DFT results

Compound & Space group & Case & Functional & Atomic volume [A^3/atom] & expt. \\
\hline
ordered Cd$_{0.75}$Hg$_{0.25}$S & No. 215 & - & RPBE+D3 & 25.8 & - \\
barium calcium titanium oxide BaCaTi$_{2}$O$_{6}$ & No. 225 & - & PBEsol+U & 12.1 & - \\
rutile TiO2 & P42/mnm & +2.25% biaxial strain in the (001) plane & PBE & 11.0 & unstrained TiO2 (P42/mnm): volume = 10.38 Å³/atom (diffraction) \\
GaAlAsSb & R3m & -2% biaxial strain in the (10-10) plane & PBEsol & 25.1 & - \\
ordered Ga$_{0.5}$Al$_{0.5}$P & No. 115 & uniaxial strain ε = -0.75% along [001] & PET-MAD-S 1.6 (machine-learned potential) & 20.3 & - \\
SrSbP & P4/nmm & - & PBE & 29.3 & - \\
hexagonal WSi$_{2}$ & - & - & r2SCAN & 13.3 & WSi2 (I4/mmm): volume = 13.48 Å³/atom (diffraction) \\
Co$_{2}$PI & No. 187 & - & SevenNet-0 (machine-learned potential) & 16.9 & - \\